Computed values

## rhombohedral Ga7N2P4As (space group #160)
r²SCAN results
volume: 18.0 Å³/atom

## rhombohedral barium titanate (space group #160)
vdW-DF-C09 results
volume: 12.7 Å³/atom
measured: volume = 12.84 Å³/atom (diffraction)

## cubic Au3As (space group #221)
optB88-vdW results
volume: 30.4 Å³/atom

## rhombohedral CaMnF6 (space group #148), -3% uniaxial strain along [0001]
HSE06 results
volume: 15.7 Å³/atom

## Zr2TiC (space group P-6m2)
PBEsol results
volume: 16.7 Å³/atom

## monoclinic BiSb3Te4S2 (space group #6)
HSE06+D3(BJ) results
volume: 28.0 Å³/atom

## MgZn2SSe2 (space group Cmc21)
HSE06 results
volume: 23.1 Å³/atom

## orthorhombic Zr3AgAu5Al3 (space group #44)
HSE06 results
volume: 18.0 Å³/atom

## tetragonal BaAuSiGe2 (space group #107)
PBEsol results
volume: 21.2 Å³/atom

## monoclinic TaNb3Au (space group #8)
MACE-MPA-0 (machine-learned potential) results
volume: 18.0 Å³/atom

## rhombohedral Fe5W3 (space group #155)
r²SCAN results
volume: 13.1 Å³/atom

## AuSnAs (space group R3m)
PET-OMat-S (machine-learned potential) results
volume: 31.3 Å³/atom

## cubic ScAlIn (space group #216)
SevenNet-l3i5 (machine-learned potential) results
volume: 24.0 Å³/atom

## orthorhombic TiRu7 (space group #42)
TM results
volume: 13.7 Å³/atom

## cubic CsNbF3 (space group #221)
r2SCAN+D3(BJ) results
volume: 16.6 Å³/atom

## ZrTiTe4 (space group P2/m)
rVV10 results
volume: 29.7 Å³/atom

## tetragonal InAu5Al (space group #123)
r²SCAN results
volume: 18.4 Å³/atom

## ScSn3C3N (space group Pm)
PBEsol results
volume: 15.6 Å³/atom

## rhombohedral K4ZnSb2 (space group #166)
rev-vdW-DF2+U results
volume: 42.2 Å³/atom

## PtPd (space group I41/amd)
PBEsol results
volume: 14.7 Å³/atom

## orthorhombic Cs2Ag2HfS4 (space group #21)
PBEsol results
volume: 27.8 Å³/atom

## CuIn3P2S2 (space group P-4m2)
HSE06 results
volume: 23.6 Å³/atom

## cubic nickel germanide (space group #198)
WC results
volume: 12.8 Å³/atom
measured: NiGe (Pnma): volume = 13.40 Å³/atom (diffraction)

## orthorhombic LaTa2Ir2 (space group #69)
HSE06 results
volume: 21.1 Å³/atom